Computed values

With DFT-LDA, we obtain for Pb3Mg3Se5Te (space group #156) (remark: doubtful: it includes the strain energy of another functional's geometry) an energy of formation of -0.71 eV per atom.
When SnF4 (I4/mmm) is measured, the volume is 13.01 Å³/atom (diffraction). With PET-OMat-S+D3(BJ) (machine-learned potential), we obtain for SnF4 (stannic fluoride) (space group #15) a volume of 12.2 Å³ per atom.
Calculations on TiTe3 (titanium tritelluride) (space group #11) (+1.5% uniaxial strain along [100]) with r2SCAN+D3(BJ) yield a longest distance from Te to its first shell of neighbours of 3.363 Å and a mean transverse strain of -0.210 %.
Calculations on PbCdCs2O4 (space group #1) with B3PW91 (remark: doubtful: it includes the strain energy of another functional's geometry) yield an energy relative to the P2/m order of 7.679 meV/atom.
Calculations on MnLa3Sb5 (space group #193) with PET-OMat-S (machine-learned potential) yield a bulk modulus of 45 GPa.
With DFT (PBEsol), we obtain for Pd2Fe (space group #62) a lattice constant a of 5.359 Å, a lattice constant b of 3.847 Å, a lattice constant c of 8.003 Å, a density of 10.82 g/cm³ and a mean distance to the nearest neighbour of 2.625 Å.
Calculations on Tl4Pt3IrSr2 (space group #115) with PET-OMAD-S (machine-learned potential) (remark: without LO-TO splitting) yield a top optical phonon of 167 cm⁻¹.
As measured, unstrained Mn3N2 (I4/mmm) has an ordered moment of 3.4 μB (for Mn, 11 K, neutron powder diffraction). Calculations on Mn3N2 (space group I4/mmm) (-3% uniaxial strain along [001]) with r2SCAN meta-GGA (remark: not the ground state) yield a density of states within about 0.2 eV of the Fermi level of 0.488 states/eV per atom, a spin polarisation near the Fermi level of -1.11 % and a largest spin moment on one atom of 3.032 μB.
With PET-OMAD-S+D3(BJ) (machine-learned potential), we obtain for CdRb4As2 (space group #166) (on the lattice of K4CdAs2) an elastic constant C44 of 4.21 GPa, a Poisson's ratio (Hill average) of 0.383, a longitudinal speed of sound in a polycrystal of 2.916 km/s, a transverse speed of sound in a polycrystal of 1.270 km/s and an elastic Debye temperature of 130.6 K.
Calculations on PbCu4SiS4Se2 (space group #8) (-1.2% biaxial strain in the (001) plane) with DFT (PBEsol) yield a density of states within about 0.4 eV of the Fermi level of 0.324 states/eV per atom, an energy relative to the unstrained cell of 2.048 meV/atom and a mean in-plane stress, positive in tension of -1.401 GPa.
Calculations on TaNbRh6 (space group P4/mmm) with DFT (PBEsol) yield an energy of formation of -0.58 eV per atom.
With DFT (PBEsol), we obtain for LuVNO (space group P4/mmm) (+4.5% biaxial strain in the (001) plane) a volume of 12.2 Å³ per atom.
With r2SCAN meta-GGA, we obtain for Al6N2P3As (space group #8) a volume of 16.8 Å³ per atom.
Calculations on Ni5PdCo6 (space group #71) with EAM (force field) (remark: without LO-TO splitting) yield a top optical phonon of 305 cm⁻¹.
With SevenNet-0 (machine-learned potential), we obtain for Sc3MgO (space group #65) (remark: without LO-TO splitting) a top optical phonon of 554 cm⁻¹.
Calculations on PtW2Te3Se3 (space group R3) with r2SCAN+rVV10 yield a density of states within about 0.2 eV of the Fermi level of 0.678 states/eV per atom.
Calculations on Ni5CoS8 (space group #216) (+1.6% uniaxial strain along [110]) with PET-MAD-S 1.6 (machine-learned potential) yield an energy relative to the unstrained cell of 1.706 meV/atom and a uniaxial stress, positive in tension of 2.301 GPa.
Calculations on Y2C3N6 (space group C2/m) with HSE06 hybrid DFT yield a shortest distance from Y to its first shell of neighbours of 2.335 Å and a longest distance from Y to its first shell of neighbours of 2.509 Å.
Calculations on Ni3Co4Fe3 (space group #156) with DFT (PBEsol) (remark: doubtful) yield a net moment of 0.87 μB per atom.
With rigid-ion Morse (force field), we obtain for TiSi2O6 (space group #5) (+5.4% shear strain between [001] and [010]) an energy relative to the unstrained cell of 3.815 meV/atom and a shear stress of 1.610 GPa.
With PET-OMat-S (machine-learned potential), we obtain for Hg2Cd3STe4 (space group #160) an elastic constant C44 of 12.24 GPa, a Poisson's ratio (Hill average) of 0.330, a longitudinal speed of sound in a polycrystal of 2.976 km/s, a transverse speed of sound in a polycrystal of 1.498 km/s and an elastic Debye temperature of 153.7 K.
With DFT (PBEsol), we obtain for SrGaAlS4 (space group P4/nbm) an energy of formation of -1.34 eV per atom.
When C2Cl2FNS (P212121) is measured, the volume is 20.56 Å³/atom (193 K, diffraction). With rVV10, we obtain for C2Cl2FNS (space group P212121) a volume of 19.3 Å³ per atom.
With r2SCAN+D3(BJ), we obtain for Cs2SiH6 (space group #225) a volume of 16.7 Å³ per atom.